Simulation summary

Experiment gives CsYHgSe3 (Cmcm) a band gap of 2.54 eV (orthorhombic, single crystal, (001) face, measured on (001) crystal face). With RPBE, we obtain for CsYHgSe3 [Cmcm] a computed least direct gap of 1.47 eV.
In experiments on Cs2Hg3S4 (Ibam), the band gap is 2.8 eV. With r²SCAN, we obtain for Cs2Hg3S4 [Ibam, No. 72] a computed least direct gap of 2.20 eV.
Calculations on rhombohedral S with HSEsol yield a computed least direct gap of 3.33 eV.
Experiment gives Ba0.6Sr0.4TiO3 (alloy, Pm-3m) a smallest direct gap of 3.55 eV (film, optical transmission). With HSE, we obtain for Ba3Sr2Ti5O15 [C2/m] a computed least direct gap of 3.41 eV.
With HSE06, corrected for spin-orbit coupling, we obtain for SmBiW2O9 [Pnma, No. 62] (remark: 4f levels left out) a computed least direct gap of 4.28 eV.
In experiments on Ag2MoO4 (Fd-3m), the optical gap is 3.38 eV (the highest of five samples, the lowest being 3.30 eV, at an unstated temperature, by diffuse reflectance, on a powder). With rev-vdW-DF2, we obtain for Ag2MoO4 [Fd-3m, No. 227] a computed least direct gap of 1.88 eV.
Measurements on TiOBr (Pmmn) find a band gap of 1.65 eV (bulk). Calculations on TiOBr [Pmmn, No. 59] with HSE06+D3 yield a computed least direct gap of 2.26 eV.
With optB88-vdW, we obtain for half-Heusler DyNiSb (remark: 4f levels left out) a computed least direct gap of 1.16 eV.
Measurements on AgInSe2 (I-42d) find a band gap of 1.24 eV (chalcopyrite). Calculations on chalcopyrite AgInSe2 [I-42d] with B3LYP yield a computed least direct gap of 1.08 eV.
Measurements on CsTmCdTe3 (Cmcm) find a band gap of 2.01 eV (orthorhombic). Calculations on CsTmCdTe3 [Cmcm, No. 63] (lattice parameters and atomic positions from r2SCAN+rVV10) with HISS (remark: 4f levels left out) yield a computed least direct gap of 2.55 eV.
With RPBE, we obtain for Th2Se5 [Pbcn] a computed least direct gap of 0.75 eV.
With HSE, we obtain for jamesonite Pb4FeSb6S14 a computed least direct gap of 2.01 eV.